Pt2I3Br2Cl [P1, #1] | PBEsol | volume: 29.6 Å³ per atom
AgAlSe2 [P-4m2] | PET-OMat-S+D3(BJ) (machine-learned potential) | volume: 24.2 Å³ per atom [lab value: AgAlSe2 (I-42d): volume = 23.83 Å³/atom (diffraction)]
BiLaO3 [R3c] | r2SCAN | volume: 17.0 Å³ per atom
LaYFe2CGe2 [Cm, #8] | r2SCAN | volume: 17.2 Å³ per atom
Pb3Se2Te [P2/m] | PBEsol | volume: 30.1 Å³ per atom
Mg2Cd4S2TeSe3 [C2, #5] | PET-OMat-S (machine-learned potential) | volume: 23.0 Å³ per atom
Cu3Al [P63/mmc, #194] | r2SCAN | volume: 12.1 Å³ per atom
Ca2IrGaO6 [C2/m, #12] | MACE-MPA-0 (machine-learned potential) | volume: 11.7 Å³ per atom